hexagonal Mg₆ZnGa₂ (P6̄2m, no. 189) | DFT-LDA | V/N: 18.6 Å^3/atom
tetragonal Mg₂Sc₂RhAg₃ (I4/mmm, no. 139) | GGA-PBEsol | V/N: 17.7 Å^3/atom
orthorhombic Tl₂LiAgI₂Cl₂ (Pmm2, no. 25) | vdW-DF-C09 | V/N: 30.3 Å^3/atom
orthorhombic Sr₂IrGe (Amm2, no. 38) | MACE-MPA-0 (machine-learned potential) | V/N: 28.6 Å^3/atom
orthorhombic NiPt₇Cu (Imm2, no. 44) | r²SCAN | V/N: 14.5 Å^3/atom
rhombohedral Ni₃AuSb₈ (R3̄, no. 148) | PET-OMat-S (machine-learned potential) | V/N: 22.0 Å^3/atom
rhombohedral MgPbF₆ (R3̄, no. 148) | r²SCAN | V/N: 13.7 Å^3/atom; vs experiment: volume 13.88 Å³/atom (diffraction)
monoclinic TiNb₅Ni₉ (Cm, no. 8) | HSE12 | V/N: 13.1 Å^3/atom